Simulation summary

We ran DFT (LDA) on orthorhombic lithium iron phosphate (space group No. 62) (remark: in its own antiferromagnetic order) and found that its net magnetic moment μ is 0.00 μ_B/atom. Measurements on it find a saturation moment per atom of 0.6286 μB (orthorhombic olivine, single crystal, in a saturating field, 5 K, pulsed-field magnetization).

We ran r²SCAN+rVV10 on monoclinic InKS₂ (space group No. 15) and found that its calculated energy gap is 2.66 eV.

We ran r²SCAN+D4 on wolframite-type magnesium tungstate (space group No. 13) and found that its heat of formation is -2.70 eV/atom. As measured, MgWO4 (P2/c) has a formation enthalpy of -2.6172 eV/atom (298 K).

We ran PBE+D3 on monoclinic tetrahydroxydiboron (space group No. 14) and found that its calculated energy gap is 4.65 eV.

When orthorhombic NiYGe₃ (space group No. 65) is calculated with DFT-PBE, the volume per atom is 18.3 Å³/atom.

When inverse spinel copper ferrite (space group No. 74) is calculated with DFT (LDA), the spin moment at the Cu site is 0.16 Bohr magnetons and the spin moment at the Fe site is 2.82 Bohr magnetons.

We ran DFT-r2SCAN on GdIn3 (space group Pm-3m) and found that its lattice parameter along the a axis is 4.632 angstrom. Experiment gives it a = 4.607 Å (single crystal, 295 K, X-ray diffraction).

When trigonal Cd₂EuP₂ (space group No. 164) is calculated with DFT-PBE, the lattice parameter along the a axis is 4.359 angstrom and the cell parameter along the c axis is 7.091 angstrom. In experiments on it, a = 4.325, c = 7.177 Å (trigonal CaAl2Si2-type, 298 K, XRD).

When antifluorite magnesium stannide is calculated with DFT-r2SCAN (remark: of the electrons alone, at long wavelengths), the RI is 3.83. As measured, it has a refractive index of 4.2 (at 550 nm, approximate value).

When tetragonal CeC2 (space group I4/mmm) is calculated with DFT-PBE, the heat of formation is -0.16 eV/atom. In the lab, CeC2 (I4/mmm) shows a formation enthalpy of -97.1 kJ/mol (tetragonal, 298 K).

When brucite magnesium hydroxide is calculated with LAK, Reuss's bound, as under hydrostatic pressure, the bulk modulus is 50 GPa. In experiments on it, the bulk modulus is 39.6 GPa (brucite).

We ran DFT (LDA) on tetragonal IrEuGe₃ (space group No. 107) and found that its bulk modulus is 112 GPa. In experiments on IrEuGe3 (I4mm), the bulk modulus is 100 GPa (powder, 295 K, synchrotron XRD to 38 GPa in neon).